DFT results

MoNb4CN4 (P3m1) by DFT-r2SCAN => calculated band gap 0.00 eV
ordered ZrVSn₀.₅Ge₀.₅ (No. 74) by DFT-HSE06 => calculated band gap 0.00 eV
WMoSi2C4 (P3m1) by DFT-HSE06 => calculated band gap 0.00 eV
Pd4S (P-421c), +3.6% uniaxial strain along [100], other dimensions held by DFT-PBEsol => calculated band gap 0.00 eV
Ti₂Nb₃N₅ (No. 187) by HSEsol => calculated band gap 0.00 eV
ordered ScBr₂I₀.₅Cl₀.₅ (No. 8) by HSE06+D3 => calculated band gap 3.84 eV
CuNbO₃ (No. 12) by r2SCANh => calculated band gap 2.00 eV [measured: band gap = 1.89 eV (powder, diffuse reflectance)]
TiFeIrGa (No. 216) by DFT-HSE06 => calculated band gap 1.33 eV
Ba₂MgV₂O₈ (No. 166) by DFT-HSE06 => calculated band gap 5.28 eV
α-cadmium diphosphide, uniaxial ε_[010] = -1.5%, ε⊥ = 0 by DFT-r2SCAN => calculated band gap 1.59 eV [measured: unstrained CdP2 (phase not stated): band gap = 2.02 eV]
ordered GaSb₀.₂₅As₀.₇₅ (No. 215) by LC-ωPBE => calculated band gap 5.12 eV [measured: GaSb0.25As0.75 (alloy, F-43m): band gap = 1.08 eV (film, 300 K, photoemission)]
tetragonal silicon disulfide (No. 122), (001) in-plane biaxial strain of -0.8% by GW (G0W0 from r2SCAN) => calculated band gap 4.65 eV